{"compound": "cadmium diphosphide (CdP2)", "space_group": "Pna2_1, orthorhombic", "system": "temperature: 300", "method": "Boltzmann equation in PET-MAD, on a structure that the potential relaxed and DFT didn't", "coherence fraction κC/κL at 300 K (MLIP, BTE) [%]": 0.68, "fraction of the scattering of heat-carrying phonons arising from four-phonon (4ph) processes at 300 K in a Boltzmann transport calculation with a machine learning interatomic potential (MLIP) [%]": 8.1, "MLIP-BTE mean free path Λ50 at 50% thermal conductivity accumulation at 300 K [nm]": 216.2, "phonon thermal conductivity along a at 300 K from the BTE with MLIP force constants [W/mK]": 7.00, "phononic thermal conductivity κph parallel to the crystallographic b axis at 300 K from the BTE with a machine learning potential (MLP) [W/mK]": 7.32, "lattice contribution to the c-axis thermal conductivity at 300 K from Boltzmann transport theory with a machine learning potential (MLP) [W/mK]": 8.00, "measured": "CdP2 (P43212): thermal conductivity = 15 W/(m K) (single crystal, 300 K)"}
{"compound": "OsIr", "space_group": "Pmma, orthorhombic", "method": "r²SCAN", "formation enthalpy [eV per atom]": 0.0}
{"compound": "Li2Cu5S5", "space_group": "C2, monoclinic", "system": "(221) surface plane", "method": "PBEsol", "surface energy σ [J/m^2]": 0.5}
{"compound": "TbReCo", "space_group": "Cmcm, orthorhombic", "system": "(001) surface plane", "method": "r²SCAN", "work function Φ [eV]": 2.6}
{"compound": "K5AlO4", "space_group": "Pbca, orthorhombic", "method": "r²SCAN", "total magnetic moment per atom [Bohr magnetons per atom]": 0.0}
{"compound": "Ho6MgFeNi8Sb8", "space_group": "F-43m", "method": "r²SCAN", "formation enthalpy [eV per atom]": -0.8}
{"compound": "Ni3CdGaGe", "space_group": "P-6m2", "method": "r²SCAN", "K0 [GPa]": 138}
{"compound": "Pt3SnO8", "space_group": "P21/c", "system": "temperature: 900, bands: hse06, carriers: electrons, doping: 19", "method": "AMSET without the carriers' screening of phonons (r2SCAN's bands fitted to HSE06's, with spin-orbit coupling)", "Fröhlich scattering fraction for electrons in the impurity-free crystal at 900 K [%]": 66, "inverse electron lifetime due to polar phonons in the impurity-free crystal at 900 K [per ps]": 202.9, "AMSET n-type conductivity at 900 K for n = 10¹⁹ cm⁻³ [S/cm]": 5, "Seebeck coefficient calculated with AMSET at 900 K and an electron concentration of 10¹⁹ cm⁻³ [μV K⁻¹]": -630}
{"compound": "CuCdMnPtO6", "space_group": "Pmmm, orthorhombic", "method": "r2SCAN+rVV10", "remark": "the magnetic order is undecided", "maximum atomic magnetic moment μ_max [μB]": 2.54, "saturation magnetization [T]": 0.22}
{"compound": "VO2(M1)", "space_group": "P21/c", "method": "r2SCAN+U", "formation enthalpy [eV per atom]": -2.5, "measured": "formation enthalpy = -714.1 kJ/mol (298 K)"}
{"compound": "Y4Ga2N", "space_group": "I4/mmm, tetragonal", "method": "r²SCAN", "electron-phonon resistivity at 300 K along the direction of highest conductivity [micro-ohm cm]": 67.89}
{"compound": "Zr4NbN7", "space_group": "C2/m, monoclinic", "method": "HSE06", "mean atomic volume [Å³ per atom]": 12}
{"compound": "Na9Cu7O8", "space_group": "Amm2, orthorhombic", "method": "r2SCAN+U", "shear modulus [GPa]": 21, "elastic modulus (E) [GPa]": 56}
{"compound": "ordered ZnI2.5Cl0.5", "space_group": "C2, monoclinic", "method": "r2SCANh", "high-frequency dielectric constant": 4.04, "lowest optical phonon frequency at Γ [1/cm]": 34, "highest Γ-point phonon frequency including LO–TO splitting [1/cm]": 285}
{"compound": "TlBaLaSc2Se2S4", "space_group": "Cc", "method": "r²SCAN", "ρ [g/cm^3]": 5.02, "energy relative to competing phases [meV/atom]": 63, "cohesive energy (E_coh) [eV per atom]": 5.01}
{"compound": "Bi2Nb9O7", "space_group": "I4mm, tetragonal", "method": "r²SCAN", "ρ [g/cm^3]": 8.18, "cohesive energy (E_coh) [eV per atom]": 6.24, "total DOS at the Fermi energy [per eV per atom]": 0.389}
{"compound": "HfMo2", "space_group": "Fd-3m", "system": "(311) surface", "method": "r²SCAN", "work function Φ [eV]": 3.9}
{"compound": "lanthanum orthotantalate (LaTaO4)", "space_group": "C2/c, monoclinic", "method": "r²SCAN", "ρ [g/cm^3]": 7.69, "energy relative to competing phases [meV/atom]": -50, "cohesive energy (E_coh) [eV per atom]": 7.39}
{"compound": "Zr5ReOs4", "space_group": "R-3m", "method": "r²SCAN", "300 K resistivity of 8-nm-wide square nanowires calculated with the r²SCAN functional [micro-ohm cm]": 22.6}
{"compound": "Rb3TbF6", "space_group": "I4/mmm, tetragonal", "method": "r²SCAN", "mean atomic volume [Å³ per atom]": 24}
{"compound": "CaHf2O5", "space_group": "P21/c", "method": "an independent-particle absorption spectrum (r2SCAN, shifted to HSE06's gap)", "calculated optical absorption edge minus bandgap [eV]": 0.48, "birefringence at 589 nm": 0.024, "refractive index at a wavelength of 589 nm": 2.10}
{"compound": "Ta10Sb5As2I", "space_group": "Pm, monoclinic", "method": "r2SCAN+rVV10", "K0 [GPa]": 121}
{"compound": "CsZnInAs2", "space_group": "Pnma", "system": "(100) surface", "method": "r2SCAN+rVV10", "surface energy σ [J/m^2]": 0.5}
{"compound": "BaTaO3", "space_group": "Pm-3m, cubic", "system": "(210) surface plane", "method": "r²SCAN", "surface energy σ [J/m^2]": 1.3}
{"compound": "Cs2Se6O12(SeO4)", "space_group": "P3, trigonal", "method": "r²SCAN", "total magnetic moment per atom [Bohr magnetons per atom]": 0.0}
{"compound": "RuAs4", "space_group": "P2_1/c, monoclinic", "system": "wavelength: 980, thickness: 1000, diameter: 20, bias: 1, gap: HSE06, bands: hse06", "method": "HSE06, with r2SCAN's spin-orbit correction", "calculated photodiode band gap [eV]": 0.72}
{"compound": "Y2BC", "space_group": "C2/m", "system": "(40-1) surface", "method": "r2SCAN+rVV10", "work function Φ [eV]": 3.3}
{"compound": "Hf2SnO6", "space_group": "Pbcn, orthorhombic", "method": "HSE06", "formation enthalpy [eV per atom]": -3.0}
{"compound": "nitryl fluoride (NO2F)", "space_group": "Cmc2_1, orthorhombic", "method": "r2SCAN+rVV10", "mean atomic volume [Å³ per atom]": 13}
{"compound": "LiCaZn12", "space_group": "Fm-3c, cubic", "system": "spin-orbit: if heavy", "method": "r²SCAN", "lowest principal value of ρe-ph at 300 K from r2SCAN with any correction for spin-orbit interaction [micro-ohm cm]": 23.41, "ρ_max/ρ_min over directions (r2SCAN, SOC-corrected where applicable)": 1.00, "phonon-limited resistivity at 77 K from the Ziman formula (r2SCAN, including any spin-orbit correction) [micro-ohm cm]": 4.02, "relative increase in electron-phonon resistivity with temperature at 300 K in r²SCAN (spin-orbit correction included, if any) [% per K]": 0.358, "τ_Drude (300 K, r2SCAN, SOC-corrected where applicable) [fs]": 16.9, "plasma energy ħω_p calculated with r2SCAN, including any SOC shift [eV]": 3.52}
{"compound": "BiInTe", "space_group": "Pnma", "method": "rev-vdW-DF2", "mean atomic volume [Å³ per atom]": 35}
{"compound": "Cd2ZnSe3", "space_group": "Imm2, orthorhombic", "method": "AMSET without the carriers' screening of phonons (r2SCAN's bands fitted to HSE06's, with spin-orbit coupling)", "hole mobility at 900 K (AMSET) [cm² V⁻¹ s⁻¹]": 8, "AMSET power factor S²σ at optimal hole doping at 900 K [μW/(cm K²)]": 13.2, "AMSET thermopower at 900 K for 10¹⁹ cm⁻³ hole doping [μV K⁻¹]": 473, "dimensionless figure of merit at 900 K, optimized over hole concentration, for an assumed phonon thermal conductivity": 0.68, "second-best-axis μp at 900 K computed with AMSET [cm² V⁻¹ s⁻¹]": 7, "polar optical phonon scattering rate of holes in the pure crystal at 900 K [per ps]": 259.9}